With PBEsol, we obtain for Ce1 Ru2 Si2 (space group I4/mmm, #139) a V/N of 16.6 Å3/atom. In experiments on Ce1 Ru2 Si2 (I4/mmm), the volume is 17.15 Å³/atom (diffraction).
With r2SCAN, we obtain for C1 N1 Nb1 Zr1 (space group Pmma, #51) a V/N of 11.7 Å3/atom.
With EAM (force field), we obtain for Ni2Cu4Al (space group R3m) (-2.4% biaxial strain in the (0001) plane) a V/N of 11.7 Å3/atom.
With HSE12s, we obtain for EuMg5 (space group P6/mmm) a V/N of 27.9 Å3/atom. In the lab, EuMg5 (P63/mmc) shows a volume of 28.07 Å³/atom (diffraction).
With r2SCAN, we obtain for C1 Mo1 N1 Ti1 (space group R3m, #160) (at 9 GPa) a V/N of 9.8 Å3/atom.
Calculations on S (space group I4/mmm) with r²SCAN+rVV10 yield a V/N of 22.0 Å3/atom. In experiments on S (Fddd), the volume is 26.15 Å³/atom (293 K, diffraction).
With SevenNet-l3i5 (machine-learned potential), we obtain for wurtzite-stannite Cu2HgGeS4 (space group Pmn21, #31) (at 12 GPa) a V/N of 18.0 Å3/atom. Experimentally, Cu2HgGeS4 (I-42m) at ambient pressure has a volume of 19.84 Å³/atom (diffraction).
With optB88-vdW, we obtain for C1 Nb2 Se2 (space group R-3m, #166) (started as R-3m) a V/N of 17.8 Å3/atom.
Calculations on Fe2 S4 V1 (space group Cm, #8) with r2SCAN (remark: doubtful: the cells may be in different spin or electronic states, so their differences needn't come from the stated change) yield a V/N of 13.9 Å3/atom.
With PET-OMat-S (machine-learned potential), we obtain for Cr3 Fe3 Ge2 (space group R32, #155) a V/N of 11.9 Å3/atom.
Calculations on L12 FePd3 (at 2.5 GPa) with SevenNet-l3i5 (machine-learned potential) yield a V/N of 14.6 Å3/atom.
With r2SCAN, we obtain for Pt7In3 (space group C2/m) a V/N of 16.6 Å3/atom.
With HISS, we obtain for Ta1 Ti6 (space group I4/mmm, #139) a V/N of 17.4 Å3/atom.
With LDA, we obtain for B8 BaO (-1% biaxial strain in the (10-10) plane) a V/N of 19.3 Å3/atom.
With PBEsol, we obtain for As1 B1 In3 P3 (space group P3m1, #156) a V/N of 22.5 Å3/atom.
Calculations on Sc4In3N7 (space group I4/mmm) (at 6 GPa) with PET-OMAD-S (machine-learned potential) yield a V/N of 11.4 Å3/atom.
Calculations on Al3Te2Se2 (space group C2/m) (+1.5% biaxial strain in the (100) plane) with PBEsol yield a V/N of 23.4 Å3/atom.
Calculations on C2 N2 O2 Sn1 (space group P-1, #2) with r²SCAN+rVV10 yield a V/N of 14.9 Å3/atom.
Calculations on Ge2 Ru1 Ta5 (space group P-4m2, #115) with r²SCAN+D3(BJ)-ATM yield a V/N of 16.2 Å3/atom.
Calculations on Ga1 La1 Ni2 (space group P63/mmc, #194) with HSE06 yield a V/N of 18.2 Å3/atom.
Calculations on C26H8F4N4S2 (space group P21/c, #14) (at 1 GPa) with rVV10 (remark: doubtful: the cell isn't fully relaxed) yield a V/N of 10.8 Å3/atom. Experimentally, C26H8F4N4S2 (P21/c) at ambient pressure has a volume of 12.05 Å³/atom (298 K, diffraction).
Calculations on B1 Cl5 Ge1 H3 N1 Si1 (space group P21/m, #11) (at 2 GPa) with HSE06+D3 yield a V/N of 17.9 Å3/atom.
Calculations on Ag1 Cu3 (space group C2/m, #12) (+2.4% biaxial strain in the (001) plane) with EAM (force field) yield a V/N of 13.5 Å3/atom.
Calculations on Al2GaP2As (space group Imm2) with PBEsol yield a V/N of 21.2 Å3/atom.